DFT results

DFT-HSE06 predicts that silicon(IV) oxide (Cc) has a theoretical band gap of 7.42 eV. In experiments on SiO2 (quartz, P3121), the band gap is 9.0 eV (approximate). DFT-HSE06 gives InAsF6 (R-3) a lattice constant a of 7.653 Å, a lattice constant c of 7.821 Å, a density of 3.814 g/cm³ and a mean distance to the nearest neighbour of 1.905 Å. In experiments on it, a = 7.503, c = 7.746 Å (single crystal, 200 K, single-crystal X-ray diffraction). DFT-r2SCAN predicts that Al2TaC2 (Immm) (at 4.5 gigapascals) has a theoretical band gap of 0.00 eV. DFT-HSE06 predicts that Hg2Mg2S3Te (P4mm) has a density of states within about 0.2 eV of the Fermi level of 0.111 states/eV per atom. HSE12 gives manganese mononitride (I4/mmm) (biaxially strained by +2% in the (001) plane) a net magnetic moment of 0.00 μB per atom. rVV10 predicts that C14H12N2S4 (P-1) (remark: doubtful: the cell isn't fully relaxed) has a formation energy of -0.05 eV per atom. DFT-r2SCAN predicts that In3Ga2AlP6 (Pm) (applied [010]–[100] shear of +6.75%) has a hole mass (harmonic mean over directions) of 0.254 m_e, an energy relative to the unstrained cell of 18.34 meV/atom and a shear stress of 3.801 GPa. DFT-r2SCAN predicts that La2Zr2O7 (Fd-3m) has a theoretical band gap of 4.53 eV. OFR2 predicts that Al5PSb4 (R3m) (+0.5% biaxial strain in the (0001) plane) has a hole mass (harmonic mean over directions) of 0.220 m_e. PBEsol+DMFT predicts that Nb2C3 (Cmcm) has a largest lasting moment of a d shell in the paramagnet of 0.090 μB, a largest instantaneous moment of a d shell of 1.664 μB and a mass enhancement of the quasiparticles of 1.051. DFT-PBEsol gives TaVIr6 (P-6m2) a density of states within about 0.2 eV of the Fermi level of 0.363 states/eV per atom. MACE-MPA-0 (machine-learned potential) predicts that calcium silicon nitride (I-42d) has a volume of 12.2 Å³ per atom. Experimentally, CaSiN2 (Pbca) has a volume of 12.11 Å³/atom (150 K, diffraction).